[revTPSS] SrCu2O2 (I41/amd): lattice constant a = 5.407 Å, lattice constant c = 9.877 Å [measured: a = 5.48 Å (single crystal, X-ray diffraction)]
[optB86b-vdW] cubic BaF2 (Fm-3m): lattice constant a = 6.183 Å [measured: a = 6.2 Å (298 K)]
[rVV10] EuSe2 (I4/mcm): lattice constant a = 6.427 Å, lattice constant c = 7.666 Å [measured: a = 6.396, c = 7.859 Å (tetragonal, single crystal, 273 K, single-crystal X-ray diffraction)]
[GGA-PBEsol] SrSn2Se4 (Fdd2) (remark: it relaxed far from the starting structure): lattice constant a = 20.862 Å, lattice constant b = 21.022 Å, lattice constant c = 14.794 Å [measured: a = 21.892, b = 21.893, c = 13.547 Å (293 K, diffraction, on the paper's own axes)]
[HSEsol] MnP-type PtGe: lattice constant a = 5.732 Å, lattice constant b = 3.650 Å, lattice constant c = 6.068 Å [measured: a = 5.732, b = 3.701, c = 6.088 Å (diffraction, on the paper's own axes)]
[r2SCAN0] rutile CoF2: lattice constant a = 4.665 Å, lattice constant c = 3.168 Å [measured: a = 4.695, c = 3.182 Å (rutile, 300 K)]
[r2SCAN+D4] Cs2TeI6 (Fm-3m): lattice constant a = 11.795 Å [measured: a = 11.589 Å (10 K, time-of-flight neutron powder diffraction)]
[vdW-DF3-opt2] Na2B8O13 (P21/c): lattice constant a = 8.339 Å, lattice constant b = 17.752 Å, lattice constant c = 6.497 Å, cell angle β = 98.21 degrees
[r²SCAN] tetragonal TlInTe2: lattice constant a = 8.657 Å, lattice constant c = 7.278 Å [measured: a = 8.48, c = 7.189 Å (tetragonal TlSe-type (B37), powder, X-ray diffraction)]
[revPBE] smithsonite (ZnCO3): lattice constant a = 4.747 Å, lattice constant c = 15.536 Å [measured: a = 4.653, c = 15.025 Å (calcite type (smithsonite), 299 K, X-ray diffraction)]
[BEEF-vdW] Lu5In3 (P63/mcm): lattice constant a = 8.930 Å, lattice constant c = 6.400 Å
[HSE] orthorhombic BaBr2 (Pnma): lattice constant a = 8.334 Å, lattice constant b = 5.034 Å, lattice constant c = 9.999 Å [measured: a = 8.276, b = 4.956, c = 9.919 Å (diffraction, on the paper's own axes)]
[r2SCAN+D4] Tl2Cd2(SO4)3 (P213): lattice constant a = 10.303 Å [measured: a = 10.385 Å (langbeinite)]
[r2SCAN0] gamma-CuI (F-43m): lattice constant a = 6.061 Å [measured: a = 6.044 Å (neutron diffraction)]
[optB86b-vdW] CrB-type YSi: lattice constant a = 4.260 Å, lattice constant b = 10.512 Å, lattice constant c = 3.826 Å [measured: a = 4.25 Å (on the paper's own axes)]
[LAK] CuMnO2 (C2/m): lattice constant a = 5.725 Å, lattice constant b = 2.916 Å, lattice constant c = 5.937 Å, cell angle β = 104.21 degrees [measured: a = 5.592, b = 2.883, c = 5.892 Å (on the paper's own axes)]